Simulation summary

CuAu₈Si₂ in No. 71 by r2SCAN meta-GGA -> interband ε2 (0.5 eV) 77, interband ε2 (0.75 eV) 49, interband ε2 (1 eV) 49, interband ε2 (1.25 eV) 36, interband ε2 (1.5 eV) 25, interband ε2 (2 eV) 19
SrCu₆Ga₆ in No. 71 by r2SCAN meta-GGA -> interband ε2 (0.5 eV) 69, interband ε2 (0.75 eV) 58, interband ε2 (1 eV) 54, interband ε2 (1.25 eV) 42, interband ε2 (1.5 eV) 35, interband ε2 (2 eV) 27
BaFe2(P2O7)2 in C2/c by r2SCAN+U shifted to the HSE06 gap -> refractive index at 589 nm (at 47° from a) 1.76, refractive index at 589 nm (along b) 1.77, refractive index at 589 nm (at 34° from c) 1.79
C15H13NO7S in P-1 by r2SCAN+rVV10 shifted to the HSE06 gap -> refractive index at 589 nm (at 51° from a) 1.55, refractive index at 589 nm (at 28° from c) 1.98, refractive index at 589 nm (at 27° from b) 2.01
Sn5O(PO4)6 in R-3 by r2SCAN meta-GGA -> distance to the next valence band 0.00 eV
LaRuGa₆ in No. 123 by r2SCAN meta-GGA -> permittivity at 633 nm (ε1) -0.75, permittivity at 633 nm (ε2) 17
Cr₃NiB₆ in No. 38 by r2SCAN meta-GGA -> resistivity times mean free path along worst axis 38.3 ×10⁻¹⁶ Ω m²
rhombohedral Bi₂Te₃ in No. 166 by r2SCAN+rVV10 -> electron mass (in the ab plane) 0.12 m_e, electron mass (along c) 0.67 m_e [experiment: electron mass = 0.25 m_e (rhombohedral tetradymite, single crystal, in the basal plane, 300 K, time-resolved ARPES), electron mass = 0.58 m_e (tetradymite, density-of-states)]
K₅TaO₅ in No. 15 by HSE06 hybrid DFT -> computed least direct gap 4.14 eV, computed band gap with spin-orbit coupling 4.13 eV, computed least direct gap with spin-orbit coupling 4.14 eV
RbZnBr₃ in No. 36 by r2SCAN+rVV10 -> distance to the next valence band 0.00 eV
VWCrMn in No. 216 by r2SCAN meta-GGA -> states at the Fermi level 0.36 per eV per atom
CuAg₇ in No. 166 by r2SCAN meta-GGA -> electrons per atom (filled shells, Cu 3d) 9.8, band centre from the Fermi level (filled shells, Cu 3d) -2.46 eV, electrons per atom (filled shells, Ag 4d) 9.9, band centre from the Fermi level (filled shells, Ag 4d) -4.82 eV
Tl2(SeO3)3 in P21/c by r2SCAN+rVV10 -> electrons per atom (filled shells, Tl 6s) 0.8, band centre from the valence band top (filled shells, Tl 6s) -5.31 eV, electrons per atom (filled shells, Tl 6p) 0.8, band centre from the valence band top (filled shells, Tl 6p) -3.45 eV, electrons per atom (filled shells, Se 4p) 2.1, band centre from the valence band top (filled shells, Se 4p) -4.36 eV
PaH₂Te in No. 59 by r2SCAN meta-GGA -> electrons per atom (filled shells, Pa 6d) 2.7, electrons per atom (filled shells, Pa 5f) 1.9, band centre from the Fermi level (filled shells, Pa 5f) -1.55 eV, electrons per atom (filled shells, H 1s) 1.0, band centre from the Fermi level (filled shells, H 1s) -5.01 eV, electrons per atom (filled shells, Te 5s) 1.6
Y₂Pt₄Ge₃Sb in No. 115 by r2SCAN meta-GGA -> nearest neighbours (Pt–Ge) 2.40 Å, nearest neighbours (Pt–Sb) 2.67 Å, nearest neighbours (Y–Ge) 3.14 Å
Tl₂MnCl₆ in No. 225 by r2SCAN+U+rVV10 -> nearest neighbours (Mn–Cl) 2.29 Å, nearest neighbours (Tl–Cl) 3.41 Å
Cs₃BaCa₂I₉ in No. 164 by r2SCAN+rVV10 -> computed least direct gap 4.24 eV, computed band gap with spin-orbit coupling 3.91 eV
MgZrAl in P-62m by r2SCAN meta-GGA -> interband ε2 (0.5 eV) 52, interband ε2 (0.75 eV) 46, interband ε2 (1 eV) 40, interband ε2 (1.25 eV) 28, interband ε2 (1.5 eV) 22, interband ε2 (2 eV) 22
Ba2Ga3Bi2 in C2/m by r2SCAN+rVV10 -> elastic constant (C44) 14.9 GPa, elastic constant (C55) 11.9 GPa, elastic constant (C66) 27.6 GPa, elastic constant (C15) 1.2 GPa, elastic constant (C25) 4.4 GPa, elastic constant (C35) -5.0 GPa
FePt in No. 51 by r2SCAN meta-GGA -> permittivity at 633 nm (ε1) 2.6, permittivity at 633 nm (ε2) 28
NbW₄Mo in No. 12 by r2SCAN meta-GGA -> mean Bader basin volume (Nb) 13.4 Å³, mean Bader basin volume (W) 17.0 Å³, mean Bader basin volume (Mo) 15.4 Å³
Tl₃I₂Br in No. 71 by r2SCAN+rVV10 -> electron mass (along a) 0.32 m_e, electron mass (along c) 0.33 m_e, electron mass (along b) 0.35 m_e
Sr₃V₂S₈ in No. 166 by r2SCAN meta-GGA -> mean Bader charge (Sr) 1.61 e, mean Bader charge (V) 1.63 e, mean Bader charge (S) -1.01 e
TiNi₅Al₂ in No. 139 by r2SCAN meta-GGA -> states at the Fermi level per eV per atom of its element (Ti 3d) 0.36, states at the Fermi level per eV per atom of its element (Ni 3d) 0.30, states at the Fermi level per eV per atom of its element (Al 3p) 0.24
Hf₂Rh₃ in No. 12 by r2SCAN meta-GGA -> volume 16.3 Å³ per atom
Fr₂PdC₂ in No. 164 by r2SCAN shifted to the HSE06 gap -> refractive index at 589 nm (across c) 2.23, refractive index at 589 nm (along c) 3.15
CoNiPt₂ in No. 123 by r2SCAN meta-GGA -> bulk modulus 226 GPa
CsRbCdGe in Amm2 by r2SCAN meta-GGA -> electrons per atom (filled shells, Cs 5p) 6.0, band centre from the valence band top (filled shells, Cs 5p) -10.16 eV, electrons per atom (filled shells, Rb 4p) 6.0, band centre from the valence band top (filled shells, Rb 4p) -12.94 eV, electrons per atom (filled shells, Cd 4d) 10, band centre from the valence band top (filled shells, Cd 4d) -8.83 eV
Mg2PtAu in P4/mmm by r2SCAN meta-GGA -> shear modulus 35.2 GPa, Young's modulus 95.6 GPa, Poisson ratio 0.36, density 11.1 g/cm³, hydrostatic bulk modulus 112 GPa, universal anisotropy index 6.4
K4PbO4 in P-1 by r2SCAN meta-GGA -> energy of formation -1.41 eV per atom
HfTaFe₂ in No. 123 by r2SCAN meta-GGA -> states at the Fermi level per eV per atom of its element (Hf 5d) 0.35, states at the Fermi level per eV per atom of its element (Ta 5d) 0.60, states at the Fermi level per eV per atom of its element (Fe 3d) 0.46
Sc₃NiRh₂In₃ in No. 189 by r2SCAN meta-GGA -> wavelength (dip in reflectance) 670 nm, reflectance (dip in reflectance) 47 %